formula & space group & system & functional & remark & result & experimental value \\
\hline
lithium thiogallate & I$\bar{4}$2d, No. 122 & - & PET-MAD-S 1.6 (machine-learned potential) & - & volume 20.0 Å³/atom & LiGaS2 (Pna21): volume 19.90 Å³/atom (diffraction) \\
N$_4$ScTi$_3$ & Cmmm, No. 65 & carbon substitutional on nitrogen (next to 1 Sc and 5 Ti), C doping level: 25% & PBEsol & - & density of states within about 0.4 eV of the Fermi level 0.309 states/eV per atom & - \\
demicheleite-(Cl) (bismuth sulfochloride) & Pnma, No. 62 & neutral chlorine vacancy defect, relative to the pure elements, supercell of 24 atoms & MACE-MPA-0 (machine-learned potential) & doubtful: it includes the strain energy of another functional's geometry & defect formation energy 2.00 eV & - \\
zinc-blende GaN & F-43m & - & PBEsol & - & bulk modulus 188 GPa & GaN (P63mc): bulk modulus 210 GPa (isotropic average of measured elastic constants) \\
CoGa$_3$ & P4$_2$/mnm, No. 136 & (1 0 0) slab, thickness t = 6.3 Å & LDA & doubtful: it includes the strain energy of another functional's geometry & surface energy 1.88 J/m2 & - \\
CsRb3H4 & Pm-3m & neutral Rb interstitial, 32-atom cell & PBE+D4 & - & calculated widest gap near the Fermi level 2.475 eV; calculated gap between filled and empty levels 0.000 eV & - \\
molybdenum diphosphide & C2/m, No. 12 & (1 0 0) slab, thickness t = 11.2 Å & LDA & - & work function 4.77 eV & - \\
L10 AuAg & P4/mmm & (101) surface, 14.4 Å film & PW91 & doubtful: it includes the strain energy of another functional's geometry & surface energy 0.72 J/m2 & - \\
L12 TaCo3 & Pm-3m & (111) surface, 10.4 Å film & r2SCAN & - & surface energy 3.09 J/m2 & - \\
Cu$_4$MgSn & F$\bar{4}$3m, No. 216 & - & PBEsol & - & lattice constant a 6.970 Å & a = 7.044 Å (cubic, ordered Cu2Mg (C15) type, X-ray diffraction) \\
tungsten ditelluride & Pmn2$_1$, No. 31 & iodine substitutional on tellurium (site 1 of 4), I doping level: 12.5% & PBE+D3(BJ) & - & density of states within about 0.4 eV of the Fermi level 0.305 states/eV per atom & - \\
WZ aluminum arsenide & - & (10$\bar{1}$0) slab, thickness t = 14.0 Å & PBE & - & mean distance to the nearest neighbour 2.453 Å; distance between the film's outermost nuclei 12.19 Å; shortest distance between two atoms 2.377 Å & - \\
B$_3$Ru$_2$ & P6$_3$/mmc, No. 194 & - & LDA & - & density of states within about 0.4 eV of the Fermi level 0.212 states/eV per atom & - \\
O$_{12}$Sc$_4$Ti$_3$ & R$\bar{3}$, No. 148 & - & PBE & - & energy of formation -3.25 eV/atom & - \\
Cu$_2$GaInO$_4$ & P$\bar{3}$m1, No. 164 & neutral copper vacancy defect, relative to the pure elements, supercell of 32 atoms & PBE+D3(BJ) & doubtful: it includes the strain energy of another functional's geometry & defect formation energy 1.14 eV & - \\
beta-zirconium nitride iodide & - & neutral nitrogen vacancy defect, 24-atom supercell & r2SCAN+D3(BJ) & - & mean outward shift of the defect site's first shell of neighbours 0.054 Å; largest shift of a host atom 0.079 Å & - \\
silica & Fddd, No. 70 & neutral oxygen vacancy defect (site 2 of 2), 36-atom simulation cell, Si-rich chemical potentials & PBE+D3(BJ) & doubtful: it includes the strain energy of another functional's geometry & defect formation energy 1.29 eV & - \\
GeN$_8$Si$_4$Sn & R3m, No. 160 & - & HSEsol & - & calculated widest gap near the Fermi level 3.427 eV; calculated gap between filled and empty levels 3.427 eV & - \\
HfS$_2$Sn$_3$Te$_6$ & - & two-dimensional structure & r2SCAN & - & calculated band gap 0.00 eV & - \\
HfPdAl & F-43m & Ag substituting for Pd, 25% Ag & PBEsol & - & lattice constant a 6.159 Å; mean distance from the doped site to its 8 nearest neighbours 2.690 Å; change in volume per atom 1.012 % & - \\
scandium aluminate & R$\bar{3}$, No. 148 & - & PBE & - & lattice constant a 5.076 Å; lattice constant c 13.86 Å; density 3.864 g/cm³; mean distance to the nearest neighbour 1.936 Å; mean distance from Al to its 6 nearest neighbours 1.951 Å & ScAlO3 (perovskite, Pnma): density 4.28 g/cm³ \\
TiW & Cmmm & - & PBEsol & - & energy of formation -0.03 eV/atom & - \\
GaAlAsBi & R3m & Pb substituting for Ga, 1 in 7 & LDA & - & density of states within about 0.4 eV of the Fermi level 0.143 states/eV per atom & - \\
CsVBr3 & P63/mmc & (11-20) surface, 14.9 Å film & PBE & not the ground state & electron affinity 2.86 eV & - \\
MoO$_{12}$TeW$_2$ & P1, No. 1 & - & PBEsol & doubtful: the cell and its end members may not have kept one structure & energy of mixing from WMoO6 and WTeO6 in the P21 structure 1.814 meV/atom & - \\
SnSiGe2 & P3m1 & (11-20) surface, 6.2 Å film, hydrogen-capped & MACE-MPA-0 (machine-learned potential) & - & surface energy relative to the bulk and H2 molecules 0.264 J/m² & - \\
GeNi$_2$Si & Pmn2$_1$, No. 31 & (1 0 0) slab, thickness t = 10.1 Å & PBEsol & - & surface energy 1.90 J/m2 & - \\
Ge$_2$NiTi & Pmn2$_1$, No. 31 & (1 0 0) slab, thickness t = 7.7 Å & PW91 & doubtful: it includes the strain energy of another functional's geometry & surface energy 0.99 J/m2 & - \\
CoFe & - & (11$\bar{2}$0) thin film, roughly 9 Å in thickness, outermost Fe sites occupied by Mn & PBE & doubtful: the cells may differ in a second way, such as a distortion that only some of them made, so their differences needn't come from the stated change & net moment 2.43 μB/atom & - \\
CoNiSiSn & P4mm, No. 99 & (1 1 0) slab, thickness t = 4.5 Å & PBEsol & - & density of states within about 0.2 eV of the Fermi level 0.861 states/eV per atom & - \\
ellisite (AsS$_3$Tl$_3$) & - & - & r2SCAN & - & energy of formation -0.40 eV/atom & - \\
HfN$_3$TiZr & Imm2, No. 44 & (0 1 0) slab, thickness t = 4.4 Å & PBEsol & - & calculated band gap 0.00 eV & - \\